1. monoclinic Ag6AsPSe8 (Pm, No. 6): PET-OMAD-S (machine-learned potential) volume 23.8 Å³ per atom
2. MnCo2Pt9 (P4/mmm): PBEsol+SOC theoretical band gap 0.00 eV
3. tetragonal KBiSe2 (potassium bismuth selenide) (P4/mbm, No. 127), in the KAuSe2 lattice: SevenNet-0 (machine-learned potential) elastic constant C11 45.17 GPa, elastic constant C12 14.40 GPa, elastic constant C13 13.58 GPa, elastic constant C33 64.53 GPa, elastic constant C44 -4.06 GPa
4. monoclinic ordered Rb0.5K0.5GeH3 (Pm, No. 6): r2SCAN+rVV10 volume 17.2 Å³ per atom
5. Ta11Cr (Cmmm), +0.8% biaxial strain in the (100) plane: r²SCAN density of states within about 0.4 eV of the Fermi level 1.200 states/eV per atom, energy relative to the unstrained cell 1.577 meV/atom, mean in-plane stress, positive in tension 1.818 GPa
6. tetragonal Hf-Ta-W compound HfTa3W4 (P4/mmm, No. 123): PET-OMat-S (machine-learned potential) elastic constant C44 49.88 GPa, Poisson's ratio (Hill average) 0.383, longitudinal speed of sound in a polycrystal 4.059 km/s, transverse speed of sound in a polycrystal 1.769 km/s, elastic Debye temperature 229.5 K
7. Sr2CaMgCl8 (Cmmm), +2% biaxial strain in the (100) plane: HSE theoretical smallest direct gap 6.144 eV, energy relative to the unstrained cell 4.392 meV/atom, mean in-plane stress, positive in tension 1.259 GPa
8. monoclinic C6H2F4O2 (P2_1/c, No. 14), under 3 GPa: r2SCAN+D3(BJ) theoretical smallest direct gap 3.303 eV
9. monoclinic RbKCuP (rubidium potassium copper phosphide) (P2_1/m, No. 11): PBEsol+U theoretical smallest direct gap 1.279 eV
10. rhombohedral GeBi2Te4 (R-3m, No. 166), +2% (10-10) biaxial strain, out-of-plane dimension fixed: TASK hole mass (harmonic mean over directions) 0.358 m_e
11. monoclinic Lu6O3N2 (C2/m, No. 12), under biaxial strain of -0.75% in the (100) plane: PET-MAD-S 1.6 (machine-learned potential) volume 14.4 Å³ per atom
12. wadsleyite (Mg2SiO4), under 5 GPa: r²SCAN volume 9.3 Å³ per atom [experiment: Mg2SiO4 (Imma) at ambient pressure: volume 9.63 Å³/atom (diffraction)]
13. tetragonal Zr4TaC5 (zirconium tantalum carbide) (I4/m, No. 87): r²SCAN volume 12.6 Å³ per atom
14. SiC (P3m1), +2.25% shear strain between [11-20] and [0001]: DFT-LDA onset of strong absorption (10 per μm) 4.564 eV, reflectance at 589 nm 22.46 %, refractive index at 589 nm 2.801, extinction coefficient at 589 nm 0.000, refractive index at 193 nm 3.962, extinction coefficient at 193 nm 1.895 [experiment: unstrained SiC (4H, P63mc): refractive index 2.64 (at 600 nm)]
15. tetragonal LuAgS2 (lutetium silver sulfide) (I4_1md, No. 109), under 3 GPa: SCAN mean electron effective mass 0.28 electron masses
16. orthorhombic Au-Cu-Ag compound Au9CuAg2 (Cmmm, No. 65), under 16 GPa: r²SCAN (remark: doubtful) lattice constant a 3.918 Å, longest distance from Cu to its first shell of neighbours 2.777 Å